Simulation summary

formula  space group  functional  shear modulus (isotropic average) [GPa]  isotropic Young's modulus [GPa]  effective isotropic Poisson ratio  elastic stiffness constant C<sub>11</sub> [GPa]  elastic stiffness constant C<sub>12</sub> [GPa]  elastic stiffness constant C<sub>13</sub> [GPa]  experiment
AlGdO<sub>3</sub> perovskite  Pnma  r2SCAN+rVV10  125  313  0.249  313  125  126  shear modulus 120 GPa (perovskite, isotropic aggregate value)
AlTi<sub>2</sub>N  P6<sub>3</sub>/mmc  LDA  129  310  0.203  343  79.0  103  shear modulus 120 GPa (speed of sound), Young's modulus 286 GPa (MAX phase, hexagonal), Poisson's ratio 0.18 (MAX phase, hexagonal)
K2Cd(CN)4  Fd-3m  LAK  1.72  5.04  0.462  26.8  19.7  19.7  -
rock-salt YbS  Fm-3m  revPBE  46.2  108  0.170  142  11.4  11.4  -
MnBaF<sub>4</sub>  Cmc2<sub>1</sub>  PBE+U  20.9  55.3  0.322  121  32.8  51.7  -
AlB2-type CrB<sub>2</sub>  -  AM05  173  430  0.244  534  214  158  shear modulus 175 GPa (single crystal, 300 K, rectangular parallelepiped resonance), Young's modulus 540 GPa, Poisson's ratio 0.207 (300 K, Hill average of measured elastic constants), C11 583.7 GPa (single crystal, 300 K, rectangular parallelepiped resonance), C12 117.3 GPa (single crystal, 300 K, rectangular parallelepiped resonance), C13 119.7 GPa (single crystal, 300 K, rectangular parallelepiped resonance)
c-BP  -  HSEsol  177  399  0.129  371  82.7  82.7  shear modulus 136 GPa, Young's modulus 324 GPa, Poisson's ratio 0.19, C11 315 GPa (293 K), C12 100 GPa (293 K)
GdB6  Pm-3m  r²SCAN  103  259  0.259  489  23.9  23.9  Young's modulus 209 GPa (polycrystal, 96.7% dense), C11 467 GPa (single crystal, 200 K, ultrasonic), C12 51 GPa (single crystal, 200 K, ultrasonic)